Experiment gives CuCl (P63mc) a volume of 21.25 Å³/atom (diffraction). DFT-PBE gives wurtzite CuCl a volume of 20.0 Å3/atom.
DFT-PBEsol predicts that YInF6 (P4/mmm) (-1.5% biaxial strain in the (110) plane) (remark: doubtful) has a direction-averaged hole mass m_h (harmonic mean) of 3.358 mₑ.
Experimentally, TlCl (Pm-3m) has a smallest direct gap of 3.42 eV. B3PW91 gives B2 TlCl a calculated min. direct gap of 3.199 eV.
GFN1-xTB (tight binding) gives InB7N8 (Cmm2, No. 35) (under an applied pressure of 4 GPa) a volume of 9.1 Å3/atom.
rigid-ion Morse (force field) gives alpha-LiAlO2 ((0001)-plane biaxial strain: -0.75%) an energy relative to the unstrained structure of 1.487 meV/atom and a mean biaxial stress (tension positive) of -4.051 GPa.
In the lab, SnS2 (P-3m1) shows a formation enthalpy of -154 kJ/mol (298 K). PBE+D3(BJ) gives 4H-SnS2 (P63mc, No. 186) a formation energy from the elements of -0.53 eV/atom.
DFT-PBEsol gives Ga2AlAs3 (P3m1, No. 156) ((0001) biaxial strain, ε_∥ = -2.25%, ε_⊥ = 0) an average nearest-neighbor distance of 2.413 Å, a minimum first-shell coordination distance d_min of Al of 2.414 Å and a distance from aluminum to the furthest atom in its first coordination sphere of 2.438 Å.
CHGNet 0.3.0 (machine-learned potential) predicts that RuCoPtSi6 (Imm2, No. 44) ((100)-plane biaxial strain: +0.5%) (remark: doubtful: it relaxed to a cell whose proportions differ from the given one's by over 8%) has an energy relative to the unstrained structure of 0.515 meV/atom and a mean biaxial stress (tension positive) of 1.134 GPa.
In the lab, SiC (R3m) shows a volume of 10.33 Å³/atom (diffraction). PET-OMat-S (machine-learned potential) predicts that SiC (P3m1, No. 156) has a volume of 10.5 Å3/atom.
DFT-PBE predicts that NaLaZr2O6 (Cm, No. 8) has a calculated band gap E_g of 3.35 eV.
r²SCAN+D3(BJ) gives Mo3ReS4Te4 (Pm, No. 6) ((001)-plane biaxial strain: +1.6%) a volume of 21.7 Å3/atom.
DFT-PBE gives Tl2TeCl6 (Fm-3m) (+1% uniaxial strain along [001]) a direction-averaged hole mass m_h (harmonic mean) of 4.996 mₑ.
LCBOP (force field) predicts that a two-dimensional (2D) nanosheet of C (uniaxial strain of +2% in the sheet plane, transverse to the shortest primitive vector) has an energy relative to the unstrained structure of 9.882 meV/atom and a uniaxial membrane stress (negative in compression) of 5.959 N/m.
DFT-PBEsol predicts that HfSiO4 (P-3m1, No. 164) (keeping the GeSiO4 lattice) has a calculated min. direct gap of 3.808 eV.
DFT-PBE predicts that Ti2SiO6 (C2, No. 5) (remark: doubtful) has a CBM effective mass of 1.74 mₑ.
SevenNet-l3i5 (machine-learned potential) gives Ba3TaHf2O9 (P4/mmm, No. 123) (remark: without LO-TO splitting) a highest Γ-point phonon frequency of 625 1/cm.
DFT-r2SCAN predicts that D022 VAl3 (I4/mmm, No. 139) ((001)-plane biaxial strain: +3.6%) has a volume of 15.3 Å3/atom.
DFT-PBEsol predicts that Si6C5Ge (Cm, No. 8) (+1.6% axial strain in the [001] direction) has an average DOS within approximately ±0.4 eV of the Fermi level of 0.088 states/eV per atom, an energy relative to the unstrained structure of 2.467 meV/atom and an applied uniaxial stress (σ > 0 for tension) of 4.259 GPa.
DFT-PBEsol gives Tl3SbS3 (R3m, No. 160) (+1.5% axial strain in the [11-20] direction) (remark: doubtful) a mean clamped-ion dielectric constant of 11.47 and a polarization-averaged long-wavelength refractive index of 3.386.
Measurements on Si0.5Ge0.5 (diamond-type random alloy, Fd-3m) find a highest zone-centre phonon of 490 cm⁻¹ (film, 300 K, Raman scattering). DFT-PBEsol gives ordered Si0.5Ge0.5 (P63mc, No. 186) ((0001)-plane biaxial strain: -3%) (remark: doubtful: differences from other cells or methods may come from unequal k-meshes, smearings or other settings; without LO-TO splitting) a highest Γ-point phonon frequency of 511 1/cm.
CHGNet 0.3.0 (machine-learned potential) gives L12 LaPd3 (Pm-3m) a bulk modulus B of 104 GPa.
MACE-MPA-0 (machine-learned potential) gives ordered Ge0.25Si0.75O2 (C2, No. 5) a volume of 15.7 Å3/atom.
Experimentally, BN (F-43m) has a volume of 5.91 Å³/atom (diffraction). DFT (LDA) gives BN (P-6m2, No. 187) a volume of 8.4 Å3/atom.
In experiments on unstrained CuBr (F-43m), the volume is 23.03 Å³/atom (diffraction). DFT-PBEsol gives zinc-blende CuBr ((111)-plane biaxial strain: +1%) a volume of 22.2 Å3/atom.